DFT results

Q: What does DFT (r2SCAN) give for InSc$_{2}$AlSb$_{4}$ (space group R3m, No. 160)?
A: The volume per atom is 34.0 Å3/atom.

Q: What does HSE06+D3(BJ) give for HfZrS$_{3}$Te (space group Cm, No. 8) (+1.5% biaxial strain in the (100) plane)?
A: The theoretical band-gap energy is 0.54 eV.

Q: What does DFT (PBEsol) give for SrPd$_{4}$O$_{8}$ (space group R$\bar{3}$m, No. 166)?
A: The lowest zone-center optical phonon frequency (negative if imaginary) is -160.2 1/cm.

Q: What does PET-OMat-S (machine-learned potential) give for IrRh$_{7}$ (space group Fm$\bar{3}$m, No. 225) (remark: without LO-TO splitting)?
A: The highest optical phonon frequency at Γ is 233 1/cm.

Q: What does DFT (PBEsol) give for LaZnInGa2 (space group Imm2) (on the lattice of LaAuInGa2)?
A: The electron-phonon coupling constant λ is 0.288 and the conduction-electron mean free path at room temperature is 9.760 nm.

Task: estimate the BEEF-vdW result for RbTcF$_{6}$ (space group Fm$\bar{3}$m, No. 225) (+2% biaxial strain in the (110) plane).
Answer: theoretical band-gap energy 0.00 eV

Q: What does DFT-LDA give for Ag$_{4}$SnSb (space group P4mm, No. 99)?
A: The E$_{f}$ is 0.01 eV atom⁻¹.

Q: What does DFT (r2SCAN) give for Nb$_{3}$Ru$_{4}$Cu (space group I4/mmm, No. 139) (-2.4% biaxial strain in the (001) plane)?
A: The volume per atom is 14.7 Å3/atom.

Task: estimate the DFT (PBEsol) result for CdZn$_{3}$STe$_{3}$ (space group R3m, No. 160) (remark: without LO-TO splitting).
Answer: highest optical phonon frequency at Γ 257 1/cm

Task: estimate the DFT (r2SCAN) result for Lu$_{2}$AlGaN$_{4}$ (space group C2/m, No. 12).
Answer: theoretical band-gap energy 1.47 eV

Task: estimate the PBEsol+D3 result for NaAlSnPbO$_{6}$ (space group R3, No. 146) (remark: doubtful: it includes the strain energy of another functional's geometry).
Answer: E$_{f}$ -1.89 eV atom⁻¹

Task: estimate the hybrid DFT (HSE06) result for Ga$_{3}$Al$_{2}$N$_{5}$ (space group I$\bar{4}$m2, No. 119) (at 4 GPa).
Answer: theoretical band-gap energy 3.95 eV
In the lab, Al0.4Ga0.6N (alloy, wurtzite, P63mc) shows a band gap of 4.22 eV (film, 295 K, optical transmission).